Relaxed structures from a DFT study of interstitial Fe in LiNbO3 (R3c)

They can include metastable forms and reference structures, such as a clean host or a free molecule. Learned potentials proposed many of the starting structures, and made any amorphous part.

A periodic cell (FeLi16Nb16O48, charge +1, atomic moments summing to 4.8 μB), relaxed in r2SCAN with forces of up to 0.27 eV/Å left:
81
Lattice="-5.1376 -8.8986 0 -10.2753 0 0 -5.1376 -2.9662 -9.2559" pbc="T T T"
Nb -17.911 -10.407 -8.638
Nb -12.874 -10.337 -8.584
Nb -15.42 -6.014 -8.628
Nb -10.274 -5.926 -8.446
O -14.534 -10.566 -7.674
O -9.402 -10.509 -7.734
O -14.409 -7.326 -7.678
O -14.708 -4.439 -7.693
O -11.859 -2.852 -7.659
O -6.767 -2.88 -7.729
O -17.331 -8.85 -7.634
O -12.159 -8.867 -7.645
O -9.294 -7.305 -7.624
O -11.97 -6.115 -7.63
O -6.801 -6.11 -7.649
O -9.575 -4.385 -7.617
Li -15.424 -8.909 -6.927
Li -10.267 -8.886 -6.934
Li -12.832 -4.463 -6.946
Li -7.701 -4.473 -6.946
Nb -5.114 -2.953 -6.591
Nb -7.647 -7.444 -6.286
Nb -12.891 -7.42 -6.232
Nb -10.27 -2.932 -6.233
O -16.108 -10.312 -5.353
O -13.849 -8.795 -5.351
O -11.287 -4.325 -5.357
O -10.948 -10.348 -5.334
O -8.699 -8.74 -5.299
O -16.282 -7.603 -5.343
O -11.188 -7.597 -5.347
O -13.55 -5.891 -5.331
O -8.395 -5.871 -5.348
O -6.135 -4.276 -5.337
O -13.781 -3.148 -5.346
O -8.623 -3.119 -5.325
Li -17.968 -10.355 -4.667
Li -15.426 -5.951 -4.664
Li -10.272 -5.936 -4.679
Li -12.864 -10.365 -4.643
Fe -5.155 -2.967 -4.105
Nb -10.286 -8.844 -3.986
Nb -12.771 -4.455 -3.952
Nb -7.746 -4.543 -4.003
Nb -15.414 -8.893 -3.906
O -4.281 -4.518 -3.063
O -4.224 -1.457 -3.053
O -11.947 -9.069 -3.03
O -6.827 -9.1 -3.046
O -9.599 -7.365 -3.003
O -14.734 -7.344 -3.04
O -11.865 -5.827 -3.037
O -6.715 -5.812 -3.031
O -9.403 -4.605 -3.03
O -12.164 -2.921 -3.032
O -6.914 -2.934 -3.039
O -9.27 -1.365 -3.05
Li -12.851 -7.427 -2.322
Li -7.693 -7.439 -2.33
Li -10.262 -2.943 -2.325
Li -5.141 -2.969 -1.823
Nb -10.235 -5.915 -1.659
Nb -5.148 -5.923 -1.606
Nb -7.669 -1.494 -1.648
Nb -2.585 -1.488 -1.605
O -8.41 -8.835 -0.763
O -13.734 -6.101 -0.765
O -13.508 -8.852 -0.742
O -11.249 -7.256 -0.686
O -6.133 -7.289 -0.737
O -8.576 -6.096 -0.723
O -10.993 -4.396 -0.72
O -5.8 -4.394 -0.671
O -8.705 -2.836 -0.75
O -3.573 -2.831 -0.671
O -11.19 -1.669 -0.738
O -6.035 -1.681 -0.667
Li -15.401 -8.905 -0.231
Li -2.594 -4.456 -0.002
Li -7.685 -4.411 -0.003
Li -5.128 -0.013 -0.009

A periodic cell (FeLi16Nb16O48, charge +3, atomic moments summing to 1 μB), relaxed in r2SCAN with forces of up to 0.30 eV/Å left:
81
Lattice="-5.1376 -8.8986 0 -10.2753 0 0 -5.1376 -2.9662 -9.2559" pbc="T T T"
Li -12.817 -7.381 -9.252
Li -7.748 -7.407 -9.253
Nb -17.904 -10.354 -8.602
Nb -12.902 -10.33 -8.604
Nb -15.423 -6.002 -8.598
Nb -10.274 -5.932 -8.467
O -14.542 -10.575 -7.68
O -9.406 -10.499 -7.718
O -17.29 -8.822 -7.675
O -14.407 -7.311 -7.673
O -14.658 -4.41 -7.723
O -6.767 -2.906 -7.721
O -12.169 -8.894 -7.644
O -9.258 -7.285 -7.62
O -11.955 -6.147 -7.625
O -6.769 -6.101 -7.647
O -9.617 -4.376 -7.62
O -11.895 -2.816 -7.643
Li -10.267 -8.829 -6.962
Li -12.789 -4.491 -6.963
Li -7.768 -4.481 -6.962
Li -15.411 -8.903 -6.906
Nb -5.146 -2.965 -6.638
Nb -7.678 -7.453 -6.226
Nb -12.89 -7.426 -6.225
Nb -10.263 -2.921 -6.227
O -16.103 -10.303 -5.353
O -13.857 -8.795 -5.351
O -11.17 -7.665 -5.352
O -8.33 -5.838 -5.363
O -11.331 -4.298 -5.358
O -10.937 -10.459 -5.278
O -8.693 -8.775 -5.332
O -16.292 -7.601 -5.343
O -13.526 -5.895 -5.326
O -6.03 -4.236 -5.275
O -13.871 -3.117 -5.271
O -8.617 -3.139 -5.326
Li -10.277 -5.928 -4.709
Li -17.962 -10.365 -4.646
Li -12.871 -10.375 -4.646
Li -15.407 -5.958 -4.643
Fe -5.14 -2.956 -4.135
Nb -15.411 -8.9 -3.902
Nb -10.302 -8.837 -3.935
Nb -12.782 -4.452 -3.938
Nb -7.743 -4.506 -3.942
O -6.834 -9.122 -3.058
O -14.755 -7.324 -3.052
O -4.332 -4.436 -3.102
O -6.806 -2.937 -3.106
O -4.268 -1.524 -3.094
O -9.244 -1.364 -3.05
O -11.943 -9.073 -3.029
O -9.574 -7.361 -3.025
O -11.864 -5.826 -3.025
O -6.738 -5.809 -3.022
O -9.397 -4.619 -3.037
O -12.155 -2.93 -3.022
Li -7.682 -7.454 -2.33
Li -12.885 -7.421 -2.332
Li -10.255 -2.932 -2.327
Li -5.144 -2.963 -1.85
Nb -10.279 -5.925 -1.627
Nb -5.157 -5.919 -1.607
Nb -7.692 -1.47 -1.604
Nb -2.571 -1.504 -1.605
O -8.406 -8.843 -0.781
O -13.738 -6.101 -0.77
O -8.693 -2.861 -0.78
O -13.511 -8.844 -0.731
O -11.259 -7.299 -0.724
O -6.14 -7.279 -0.733
O -8.61 -6.099 -0.716
O -10.969 -4.401 -0.723
O -5.802 -4.395 -0.675
O -3.575 -2.828 -0.675
O -11.182 -1.678 -0.728
O -6.047 -1.68 -0.668
Li -15.414 -8.897 -0.294
Li -5.12 -0.038 0

A periodic cell (FeLi16Nb16O48, charge +3, atomic moments summing to 2.9 μB), relaxed in r2SCAN with forces of up to 0.57 eV/Å left:
81
Lattice="-5.1376 -8.8986 0 -10.2753 0 0 -5.1376 -2.9662 -9.2559" pbc="T T T"
Li -12.822 -7.38 -9.253
Li -7.743 -7.402 -9.254
Nb -17.878 -10.357 -8.603
Nb -12.898 -10.331 -8.609
Nb -15.415 -5.966 -8.575
Nb -10.278 -5.938 -8.454
O -14.538 -10.584 -7.681
O -9.381 -10.482 -7.74
O -12.185 -8.88 -7.65
O -17.274 -8.823 -7.664
O -14.414 -7.301 -7.668
O -14.684 -4.39 -7.705
O -6.781 -2.906 -7.721
O -9.262 -7.29 -7.614
O -11.968 -6.132 -7.63
O -6.775 -6.098 -7.649
O -9.613 -4.382 -7.621
O -11.891 -2.828 -7.636
Li -10.29 -8.835 -6.961
Li -7.768 -4.483 -6.978
Li -15.396 -8.908 -6.904
Li -12.812 -4.475 -6.949
Nb -5.164 -2.87 -6.645
Nb -7.664 -7.457 -6.235
Nb -12.9 -7.416 -6.233
Nb -10.263 -2.934 -6.223
O -16.102 -10.306 -5.359
O -10.963 -10.327 -5.409
O -13.857 -8.785 -5.35
O -11.172 -7.602 -5.352
O -8.322 -5.835 -5.361
O -11.331 -4.298 -5.354
O -8.681 -8.768 -5.325
O -16.289 -7.595 -5.332
O -13.539 -5.884 -5.327
O -13.893 -3.11 -5.254
O -8.61 -3.144 -5.323
O -6.022 -4.211 -5.241
Li -12.873 -10.363 -4.674
Li -10.278 -5.911 -4.723
Li -17.959 -10.369 -4.644
Li -15.399 -5.964 -4.614
Fe -5.157 -2.957 -4.124
Nb -10.322 -8.798 -3.974
Nb -15.415 -8.915 -3.902
Nb -12.779 -4.482 -3.921
Nb -7.758 -4.533 -3.946
O -6.846 -9.134 -3.065
O -6.8 -2.937 -3.122
O -4.305 -1.544 -3.135
O -9.244 -1.378 -3.053
O -11.944 -9.08 -3.045
O -14.756 -7.36 -3.028
O -9.573 -7.365 -3.028
O -11.846 -5.846 -3.02
O -6.734 -5.806 -3.012
O -9.402 -4.615 -3.028
O -4.274 -4.553 -3.04
O -12.171 -2.935 -3.024
Li -7.682 -7.465 -2.334
Li -12.881 -7.429 -2.333
Li -10.263 -2.936 -2.321
Li -5.137 -2.996 -1.837
Nb -10.277 -5.917 -1.613
Nb -5.138 -5.934 -1.588
Nb -7.69 -1.467 -1.604
Nb -2.568 -1.511 -1.606
O -8.413 -8.85 -0.792
O -13.72 -6.114 -0.754
O -8.694 -2.855 -0.777
O -13.499 -8.849 -0.73
O -11.243 -7.315 -0.719
O -6.141 -7.298 -0.729
O -8.601 -6.097 -0.719
O -10.964 -4.404 -0.712
O -5.8 -4.408 -0.662
O -3.579 -2.832 -0.679
O -11.185 -1.68 -0.733
O -6.041 -1.694 -0.679
Li -15.407 -8.904 -0.307
Li -5.109 -0.055 -0.004

A periodic cell (FeLi16Nb16O48, charge +3, atomic moments summing to 4.8 μB), relaxed in r2SCAN with forces of up to 0.57 eV/Å left:
81
Lattice="-5.1376 -8.8986 0 -10.2753 0 0 -5.1376 -2.9662 -9.2559" pbc="T T T"
Li -12.815 -7.374 -9.255
Nb -17.896 -10.361 -8.612
Nb -12.894 -10.324 -8.609
Nb -15.435 -6.006 -8.602
Nb -10.275 -5.931 -8.418
O -14.54 -10.571 -7.678
O -9.396 -10.49 -7.747
O -17.288 -8.825 -7.673
O -14.414 -7.311 -7.671
O -6.781 -6.109 -7.654
O -14.667 -4.416 -7.74
O -6.771 -2.891 -7.736
O -12.174 -8.881 -7.645
O -9.273 -7.303 -7.603
O -11.97 -6.125 -7.608
O -9.591 -4.378 -7.603
O -11.883 -2.818 -7.646
Li -12.813 -4.459 -6.952
Li -7.729 -4.479 -6.953
Li -15.41 -8.903 -6.905
Li -10.285 -8.862 -6.943
Nb -5.134 -2.951 -6.679
Nb -7.672 -7.464 -6.234
Nb -12.903 -7.427 -6.23
Nb -10.254 -2.908 -6.233
O -16.11 -10.302 -5.353
O -13.854 -8.802 -5.351
O -11.174 -7.642 -5.355
O -8.349 -5.853 -5.363
O -11.308 -4.308 -5.362
O -10.885 -10.427 -5.333
O -8.676 -8.781 -5.32
O -16.29 -7.596 -5.343
O -13.545 -5.909 -5.31
O -6.083 -4.215 -5.327
O -13.859 -3.166 -5.337
O -8.621 -3.118 -5.307
Li -17.966 -10.385 -4.66
Li -12.848 -10.366 -4.663
Li -15.426 -5.944 -4.66
Li -10.28 -5.933 -4.726
Nb -10.306 -8.81 -3.961
Nb -12.744 -4.463 -3.974
Nb -7.765 -4.528 -3.968
Fe -5.143 -2.981 -4.003
Nb -15.413 -8.898 -3.9
O -4.297 -4.476 -3.066
O -6.866 -2.945 -3.059
O -4.258 -1.486 -3.064
O -11.931 -9.097 -3.044
O -6.83 -9.116 -3.047
O -9.568 -7.352 -3.032
O -14.752 -7.334 -3.04
O -11.855 -5.836 -3.035
O -6.721 -5.788 -3.033
O -9.409 -4.618 -3.043
O -12.186 -2.926 -3.035
O -9.256 -1.359 -3.036
Li -12.88 -7.429 -2.347
Li -7.679 -7.449 -2.343
Li -10.265 -2.932 -2.335
Li -5.151 -2.959 -1.735
Nb -10.275 -5.925 -1.632
Nb -5.144 -5.922 -1.596
Nb -7.702 -1.484 -1.597
Nb -2.575 -1.493 -1.597
O -8.408 -8.832 -0.777
O -13.724 -6.1 -0.771
O -8.702 -2.869 -0.777
O -13.505 -8.839 -0.74
O -11.249 -7.305 -0.729
O -6.141 -7.279 -0.738
O -8.605 -6.088 -0.719
O -10.979 -4.403 -0.728
O -3.576 -2.815 -0.652
O -11.182 -1.681 -0.735
O -5.791 -4.4 -0.65
O -6.058 -1.688 -0.646
Li -15.411 -8.899 -0.349
Li -2.616 -4.436 -0.004
Li -5.115 -0.047 -0.007

A periodic cell (FeLi16Nb16O48, charge +6), relaxed in r2SCAN with forces of up to 0.29 eV/Å left:
81
Lattice="-5.1376 -8.8986 0 -10.2753 0 0 -5.1376 -2.9662 -9.2559" pbc="T T T"
Nb -17.872 -10.349 -8.615
Nb -12.921 -10.31 -8.605
Nb -15.443 -6.047 -8.616
Nb -10.274 -5.926 -8.428
O -14.554 -10.563 -7.662
O -9.396 -10.456 -7.704
O -17.276 -8.811 -7.667
O -14.409 -7.326 -7.662
O -14.627 -4.433 -7.71
O -6.785 -2.907 -7.693
O -12.185 -8.902 -7.617
O -9.248 -7.275 -7.593
O -11.954 -6.157 -7.593
O -6.748 -6.097 -7.616
O -9.625 -4.366 -7.592
O -11.897 -2.794 -7.614
Li -10.293 -8.798 -7.026
Li -12.746 -4.489 -7.021
Li -7.78 -4.507 -7.017
Li -15.414 -8.903 -6.879
Nb -5.114 -2.972 -6.786
Nb -7.658 -7.507 -6.25
Nb -12.948 -7.421 -6.243
Nb -10.232 -2.879 -6.239
O -11.182 -7.68 -5.354
O -8.319 -5.843 -5.359
O -11.334 -4.284 -5.36
O -16.093 -10.302 -5.331
O -13.866 -8.783 -5.328
O -8.685 -8.803 -5.3
O -16.303 -7.614 -5.321
O -13.561 -5.889 -5.29
O -8.59 -3.114 -5.293
O -10.865 -10.518 -5.227
O -6.01 -4.152 -5.232
O -13.945 -3.133 -5.24
Li -10.287 -5.934 -4.805
Li -17.927 -10.375 -4.644
Li -12.885 -10.333 -4.647
Li -15.44 -5.989 -4.644
Fe -5.156 -2.966 -4.086
Nb -10.309 -8.765 -4.001
Nb -7.813 -4.553 -4.008
Nb -12.712 -4.477 -4.009
Nb -15.416 -8.899 -3.885
O -4.365 -4.301 -3.12
O -6.694 -2.97 -3.113
O -4.36 -1.617 -3.123
O -11.914 -9.162 -3.047
O -6.844 -9.142 -3.038
O -9.57 -7.356 -3.02
O -14.774 -7.308 -3.031
O -11.861 -5.828 -3.025
O -6.674 -5.732 -3.037
O -9.405 -4.609 -3.028
O -12.243 -2.916 -3.032
O -9.226 -1.353 -3.027
Li -12.9 -7.414 -2.354
Li -7.677 -7.465 -2.346
Li -10.256 -2.918 -2.346
Li -5.141 -2.965 -1.775
Nb -10.275 -5.934 -1.624
Nb -5.17 -5.944 -1.559
Nb -7.705 -1.455 -1.562
Nb -2.548 -1.504 -1.563
O -8.405 -8.841 -0.771
O -13.728 -6.103 -0.777
O -8.69 -2.868 -0.781
O -13.51 -8.832 -0.706
O -11.246 -7.313 -0.72
O -6.15 -7.288 -0.711
O -8.602 -6.091 -0.713
O -10.983 -4.407 -0.716
O -3.579 -2.823 -0.657
O -11.167 -1.686 -0.714
O -5.789 -4.396 -0.647
O -6.049 -1.69 -0.649
Li -15.416 -8.902 -0.493
Li -7.666 -4.397 -0.012
Li -2.642 -4.444 -0.021
Li -5.106 -0.063 -0.016

A periodic cell (FeLi16Nb16O48, charge +6, atomic moments summing to 2.1 μB), relaxed in r2SCAN with forces of up to 0.40 eV/Å left:
81
Lattice="-5.1376 -8.8986 0 -10.2753 0 0 -5.1376 -2.9662 -9.2559" pbc="T T T"
Li -12.813 -7.369 -9.228
Li -7.732 -7.355 -9.243
Nb -17.855 -10.4 -8.566
Nb -12.968 -10.322 -8.599
Nb -15.433 -6.031 -8.604
Nb -10.257 -5.916 -8.438
O -14.601 -10.576 -7.665
O -9.429 -10.431 -7.745
O -17.29 -8.834 -7.654
O -14.402 -7.325 -7.669
O -14.621 -4.412 -7.7
O -6.818 -2.932 -7.701
O -12.188 -8.945 -7.618
O -9.219 -7.273 -7.609
O -11.938 -6.2 -7.617
O -6.731 -6.092 -7.607
O -9.642 -4.365 -7.574
O -11.941 -2.845 -7.565
Li -10.297 -8.769 -7.012
Li -12.758 -4.553 -6.971
Li -7.789 -4.525 -7.019
Li -15.412 -8.89 -6.892
Nb -5.149 -2.95 -6.812
Nb -7.671 -7.492 -6.225
Nb -12.934 -7.423 -6.232
Nb -10.266 -2.896 -6.209
O -11.176 -7.697 -5.354
O -8.325 -5.821 -5.36
O -16.112 -10.299 -5.316
O -13.876 -8.787 -5.332
O -8.689 -8.785 -5.298
O -16.299 -7.595 -5.311
O -13.527 -5.884 -5.324
O -11.349 -4.293 -5.331
O -8.618 -3.101 -5.279
O -10.924 -10.534 -5.231
O -6.006 -4.168 -5.236
O -13.962 -3.085 -5.232
Li -10.299 -5.956 -4.797
Li -15.401 -5.948 -4.712
Li -7.692 -10.359 -4.62
Li -12.877 -10.334 -4.638
Fe -5.156 -2.965 -4.126
Nb -10.319 -8.795 -3.959
Nb -7.848 -4.486 -3.994
Nb -15.425 -8.896 -3.892
Nb -12.755 -4.463 -3.934
O -6.789 -5.825 -3.052
O -4.387 -4.365 -3.138
O -6.75 -2.982 -3.095
O -4.345 -1.608 -3.115
O -11.93 -9.122 -3.032
O -6.834 -9.129 -3.028
O -14.734 -7.295 -3.005
O -9.612 -7.339 -3.014
O -11.923 -5.837 -2.965
O -9.434 -4.601 -3.015
O -12.196 -2.925 -3.017
O -9.245 -1.331 -3.014
Li -12.851 -7.497 -2.409
Li -7.757 -7.508 -2.363
Li -10.268 -2.903 -2.319
Li -5.114 -2.999 -1.798
Nb -5.359 -5.97 -1.71
Nb -10.295 -5.918 -1.621
Nb -7.688 -1.467 -1.574
Nb -2.56 -1.508 -1.568
O -8.434 -8.85 -0.782
O -13.776 -6.015 -0.751
O -8.688 -2.861 -0.774
O -13.493 -8.818 -0.713
O -11.298 -7.29 -0.705
O -6.196 -7.313 -0.738
O -8.632 -6.09 -0.699
O -10.982 -4.396 -0.705
O -11.178 -1.68 -0.706
Li -15.404 -8.903 -0.562
O -5.75 -4.458 -0.645
O -3.575 -2.82 -0.646
O -6.052 -1.712 -0.64
Li -5.112 -0.064 -0.03

A periodic cell (FeLi16Nb16O48, charge +5, atomic moments summing to 2.9 μB), relaxed in r2SCAN with forces of up to 0.16 eV/Å left:
81
Lattice="-5.1376 -8.8986 0 -10.2753 0 0 -5.1376 -2.9662 -9.2559" pbc="T T T"
Nb -17.873 -10.344 -8.62
Nb -12.926 -10.31 -8.614
Nb -15.436 -6.042 -8.616
Nb -10.274 -5.928 -8.442
O -14.556 -10.57 -7.672
O -9.408 -10.449 -7.711
O -17.28 -8.807 -7.673
O -14.403 -7.323 -7.667
O -14.625 -4.421 -7.713
O -6.792 -2.92 -7.706
O -12.178 -8.915 -7.622
O -9.243 -7.27 -7.598
O -11.952 -6.165 -7.601
O -6.744 -6.087 -7.624
O -9.634 -4.367 -7.598
O -11.913 -2.794 -7.619
Li -10.285 -8.79 -7.006
Li -12.748 -4.496 -7.01
Li -7.79 -4.508 -7.002
Li -15.413 -8.9 -6.889
Nb -5.13 -2.961 -6.793
Nb -7.66 -7.492 -6.236
Nb -12.934 -7.421 -6.23
Nb -10.237 -2.885 -6.231
O -11.172 -7.688 -5.36
O -8.308 -5.829 -5.364
O -11.348 -4.286 -5.366
O -16.105 -10.3 -5.339
O -13.862 -8.797 -5.339
O -8.686 -8.781 -5.306
O -16.289 -7.607 -5.331
O -13.541 -5.897 -5.295
O -8.611 -3.128 -5.297
O -10.903 -10.532 -5.232
O -5.982 -4.175 -5.231
O -13.942 -3.098 -5.236
Li -10.279 -5.935 -4.795
Li -17.95 -10.361 -4.637
Li -12.879 -10.362 -4.638
Li -15.418 -5.978 -4.639
Fe -5.144 -2.972 -4.095
Nb -10.322 -8.786 -3.966
Nb -7.787 -4.551 -3.967
Nb -12.719 -4.463 -3.971
Nb -15.413 -8.899 -3.891
O -4.357 -4.345 -3.118
O -6.725 -2.958 -3.116
O -4.334 -1.598 -3.12
O -11.929 -9.095 -3.03
O -6.837 -9.141 -3.042
O -9.57 -7.354 -3.021
O -14.772 -7.316 -3.036
O -11.859 -5.832 -3.019
O -6.72 -5.784 -3.022
O -9.405 -4.612 -3.024
O -12.183 -2.931 -3.022
O -9.228 -1.353 -3.033
Li -12.906 -7.41 -2.351
Li -7.682 -7.476 -2.349
Li -10.242 -2.918 -2.341
Li -5.144 -2.966 -1.78
Nb -10.277 -5.933 -1.63
Nb -5.18 -5.933 -1.578
Nb -2.553 -1.515 -1.58
Nb -7.691 -1.45 -1.579
O -8.406 -8.848 -0.782
O -13.738 -6.101 -0.78
O -8.687 -2.857 -0.783
O -13.51 -8.832 -0.712
O -11.244 -7.307 -0.715
O -6.149 -7.289 -0.713
O -8.607 -6.091 -0.71
O -10.976 -4.407 -0.715
O -3.576 -2.824 -0.657
O -11.17 -1.685 -0.716
O -6.05 -1.685 -0.65
O -5.795 -4.4 -0.65
Li -15.415 -8.903 -0.491
Li -7.67 -4.395 -0.006
Li -2.636 -4.444 -0.015
Li -5.108 -0.06 -0.011

A periodic cell (FeLi16Nb16O48, charge +6, atomic moments summing to 2.1 μB), relaxed in r2SCAN with forces of up to 0.18 eV/Å left:
81
Lattice="-5.1376 -8.8986 0 -10.2753 0 0 -5.1376 -2.9662 -9.2559" pbc="T T T"
Li -17.942 -7.41 -9.163
Li -10.277 -2.913 -8.838
Nb -17.938 -10.389 -8.524
Nb -15.33 -5.931 -8.548
Nb -10.209 -5.854 -8.538
Nb -12.783 -10.378 -8.408
O -9.337 -10.599 -7.676
O -17.264 -8.822 -7.71
O -14.343 -7.33 -7.679
O -9.197 -7.208 -7.706
O -11.914 -6.079 -7.675
O -6.719 -6.104 -7.685
O -14.466 -10.533 -7.589
O -12.053 -8.837 -7.644
O -14.631 -4.407 -7.622
O -9.565 -4.334 -7.62
O -6.676 -2.885 -7.648
O -11.782 -2.801 -7.577
Li -10.115 -8.862 -7.248
Li -15.413 -8.861 -7.03
Li -7.697 -4.488 -6.975
Li -12.74 -4.408 -6.977
Nb -7.623 -7.38 -6.258
Nb -12.814 -7.313 -6.343
Nb -5.055 -3.088 -6.279
Nb -10.274 -2.914 -6.143
O -8.662 -8.78 -5.454
O -16.228 -7.602 -5.377
O -11.095 -7.444 -5.37
O -8.309 -5.855 -5.381
O -10.945 -10.35 -5.348
O -13.727 -8.736 -5.315
O -13.471 -5.856 -5.335
O -6.056 -4.353 -5.294
O -11.248 -4.302 -5.293
O -13.716 -3.142 -5.288
O -8.569 -3.143 -5.262
O -16.08 -10.312 -5.223
Li -17.978 -10.356 -4.74
Li -15.348 -5.958 -4.685
Li -10.166 -5.823 -4.735
Li -7.674 -1.517 -4.578
Nb -10.351 -8.875 -4.324
Nb -15.208 -8.826 -4.023
Nb -7.7 -4.399 -3.971
Nb -12.803 -4.457 -3.948
O -3.981 -1.168 -3.08
O -11.733 -9.068 -3.014
O -14.704 -7.314 -3.033
O -11.799 -5.836 -3.02
O -9.328 -4.713 -3.042
O -4.237 -4.632 -3.045
O -12.098 -2.877 -3.029
O -6.978 -2.947 -3.008
O -9.179 -1.287 -3.023
O -6.863 -8.83 -2.94
O -9.265 -7.483 -2.948
O -6.85 -6.026 -2.947
Li -10.116 -2.942 -2.371
Li -12.797 -7.481 -2.321
Li -5.144 -2.986 -2.274
Fe -7.665 -7.421 -2.093
Li -10.207 -8.953 -1.689
Nb -10.345 -5.888 -1.634
Nb -5.007 -5.841 -1.623
Nb -2.374 -1.591 -1.633
Nb -7.66 -1.483 -1.581
O -8.321 -8.745 -0.843
O -6.207 -7.304 -0.838
O -8.485 -6.22 -0.84
O -13.434 -8.819 -0.732
O -11.126 -7.373 -0.734
O -13.703 -6.11 -0.694
O -10.904 -4.403 -0.689
O -5.747 -4.361 -0.732
O -8.636 -2.854 -0.725
O -3.495 -2.763 -0.73
O -11.033 -1.636 -0.711
O -5.913 -1.564 -0.744
Li -15.325 -8.855 -0.089
Li -7.62 -4.462 -0.126

A periodic cell (FeLi16Nb16O48, charge +5, atomic moments summing to 2.9 μB), relaxed in r2SCAN with forces of up to 0.41 eV/Å left:
81
Lattice="-5.1376 -8.8986 0 -10.2753 0 0 -5.1376 -2.9662 -9.2559" pbc="T T T"
Li -17.928 -7.358 -9.24
Li -15.369 -3.021 -9.249
Fe -10.253 -2.957 -8.804
Nb -12.686 -10.362 -8.568
Nb -18.034 -10.264 -8.558
Nb -10.337 -6.05 -8.562
Nb -15.384 -5.922 -8.536
O -14.55 -10.661 -7.658
O -9.632 -4.289 -7.655
O -11.713 -2.833 -7.65
O -9.317 -10.584 -7.607
O -12.176 -8.863 -7.612
O -17.265 -8.828 -7.64
O -14.402 -7.296 -7.635
O -9.288 -7.233 -7.597
O -11.964 -6.077 -7.639
O -6.808 -6.12 -7.647
O -14.716 -4.387 -7.631
O -6.698 -2.863 -7.645
Li -7.727 -4.456 -7.111
Li -15.408 -8.901 -6.962
Li -10.252 -8.895 -6.99
Li -12.827 -4.444 -6.95
Nb -12.913 -7.414 -6.211
Nb -7.645 -7.328 -6.214
Nb -5.098 -3.032 -6.204
Nb -10.253 -2.963 -5.966
O -10.962 -10.348 -5.384
O -8.661 -8.782 -5.397
O -11.171 -7.578 -5.385
O -13.855 -8.77 -5.303
O -16.29 -7.583 -5.272
O -13.515 -5.871 -5.274
O -8.364 -5.857 -5.287
O -6.098 -4.35 -5.264
O -13.718 -3.176 -5.298
O -16.13 -10.315 -5.234
O -11.217 -4.369 -5.218
O -8.557 -3.084 -5.212
Li -12.806 -10.309 -4.614
Li -10.229 -5.978 -4.632
Li -15.386 -5.942 -4.604
Li -2.606 -1.497 -4.644
Nb -10.236 -8.891 -4.176
Nb -15.467 -8.842 -3.865
Nb -12.845 -4.528 -3.872
Nb -7.6 -4.413 -3.88
O -11.852 -9.144 -3.012
O -9.675 -7.409 -3.01
O -14.718 -7.333 -2.976
O -6.688 -5.809 -2.956
O -9.334 -4.655 -2.962
O -4.239 -4.635 -2.962
O -12.176 -2.912 -2.974
O -9.267 -1.316 -2.958
O -4.129 -1.265 -3.006
O -6.809 -9.014 -2.905
O -11.887 -5.837 -2.895
O -6.958 -2.935 -2.897
Li -12.834 -7.49 -2.451
Li -7.752 -7.366 -2.463
Li -5.057 -2.93 -2.451
Li -10.256 -2.956 -2.274
Li -10.295 -8.893 -1.77
Nb -10.171 -5.852 -1.659
Nb -2.551 -1.596 -1.658
Nb -7.785 -1.422 -1.657
Nb -5.12 -5.929 -1.614
O -13.466 -8.798 -0.698
O -6.107 -7.322 -0.675
O -8.579 -6.173 -0.692
O -13.7 -6.094 -0.672
O -10.923 -4.429 -0.673
O -5.831 -4.376 -0.673
O -8.68 -2.804 -0.686
O -3.601 -2.813 -0.685
O -11.204 -1.666 -0.669
O -11.032 -7.534 -0.55
O -8.691 -8.908 -0.549
O -5.921 -1.348 -0.546
Li -7.769 -4.452 -0.015

A periodic cell (FeLi16Nb16O48, charge +3, atomic moments summing to 4.8 μB), relaxed in r2SCAN with forces of up to 0.19 eV/Å left:
81
Lattice="-5.1376 -8.8986 0 -10.2753 0 0 -5.1376 -2.9662 -9.2559" pbc="T T T"
Li -10.286 -2.965 -9.251
Nb -17.905 -10.337 -8.807
Nb -12.892 -10.404 -8.566
Nb -15.407 -5.923 -8.57
Nb -10.362 -5.873 -8.578
O -17.378 -8.867 -7.669
O -12.086 -8.847 -7.657
O -14.427 -7.3 -7.672
O -12 -6.111 -7.67
O -6.844 -6.124 -7.685
O -14.735 -4.374 -7.655
O -9.665 -4.361 -7.666
O -6.717 -2.815 -7.662
O -14.535 -10.531 -7.647
O -9.372 -10.46 -7.649
O -9.397 -7.338 -7.645
O -11.922 -2.739 -7.648
Li -15.447 -8.898 -6.963
Li -12.822 -4.412 -6.971
Li -7.767 -4.408 -6.973
Fe -10.284 -8.91 -6.915
Li -18.004 -10.35 -6.279
Nb -7.668 -7.319 -6.261
Nb -5.146 -3.034 -6.25
Nb -12.946 -7.374 -6.225
Nb -10.306 -2.95 -6.224
O -16.235 -10.314 -5.358
O -10.939 -10.277 -5.434
O -13.89 -8.771 -5.367
O -8.723 -8.812 -5.445
O -11.177 -7.637 -5.425
O -8.426 -5.846 -5.369
O -11.312 -4.307 -5.365
O -8.632 -3.121 -5.353
O -13.726 -3.03 -5.356
O -16.343 -7.578 -5.339
O -13.562 -5.85 -5.338
O -6.148 -4.325 -5.34
Li -12.856 -10.35 -4.68
Li -10.317 -5.926 -4.691
Li -5.153 -5.926 -4.561
Li -2.585 -1.493 -4.195
Nb -15.454 -8.897 -3.909
Nb -10.285 -8.882 -3.875
Nb -12.858 -4.421 -3.902
Nb -7.73 -4.415 -3.929
O -11.974 -9.064 -3.058
O -14.784 -7.349 -3.059
O -9.589 -7.333 -3.071
O -11.869 -5.786 -3.05
O -4.276 -4.61 -3.075
O -7.043 -2.885 -3.051
O -9.311 -1.362 -3.051
O -6.839 -9.089 -2.996
O -6.755 -5.787 -3.046
O -9.418 -4.597 -3.043
O -12.202 -2.889 -2.975
O -4.165 -1.339 -2.994
Li -12.889 -7.378 -2.488
Li -7.708 -7.418 -2.327
Li -5.159 -2.966 -2.33
Li -10.314 -2.932 -2.335
Nb -10.239 -5.854 -1.657
Nb -5.203 -5.904 -1.634
Nb -7.754 -1.48 -1.643
Nb -2.588 -1.485 -1.521
O -11.25 -7.305 -0.79
O -13.759 -6.073 -0.782
O -13.588 -8.838 -0.749
O -8.422 -8.817 -0.685
O -6.158 -7.263 -0.726
O -8.621 -6.086 -0.709
O -10.971 -4.385 -0.712
O -5.849 -4.361 -0.742
O -8.734 -2.833 -0.724
O -3.585 -2.839 -0.665
O -11.185 -1.643 -0.67
O -6.083 -1.646 -0.713
Li -5.17 -8.852 -0.011
Li -7.713 -4.429 -0.013
Li -2.595 -4.431 -0.03
